Q: What does GFN1-xTB (tight binding) give for Ge3Si5 (space group Pmm2, no. 25)?
A: The atomic volume is 22.8 Å3/atom.

Task: estimate the PBE result for the chromium molybdenum oxide CrMoO6 (space group P4/mmm, no. 123).
Answer: atomic volume 12.9 Å3/atom

Q: What does rev-vdW-DF2 give for carbon (space group R-3m, no. 166) (ε_biax = -0.8% in the (0001) plane)?
A: The atomic volume is 8.9 Å3/atom.
In experiments on unstrained C (Fd-3m), the volume is 5.67 Å³/atom (323 K, diffraction).

Q: What does PET-MAD-S 1.6 (machine-learned potential) give for ZrSi5N8 (space group Pm, no. 6)?
A: The atomic volume is 11.5 Å3/atom.

Task: estimate the PET-MAD-S 1.6 (machine-learned potential) result for SrAl4 (space group I4/mmm).
Answer: atomic volume 22.2 Å3/atom

Task: estimate the PBE result for the nickel lead phosphide NiPb3P4 (space group I-42m, no. 121) (ε_biax = -2% in the (100) plane).
Answer: atomic volume 25.7 Å3/atom

Task: estimate the WC result for HfSiCSn (space group R3m, no. 160) (P = 3 GPa).
Answer: atomic volume 17.5 Å3/atom

Task: estimate the PBE result for the Pt-Li compound PtLi4 (space group Im-3m, no. 229).
Answer: atomic volume 19.7 Å3/atom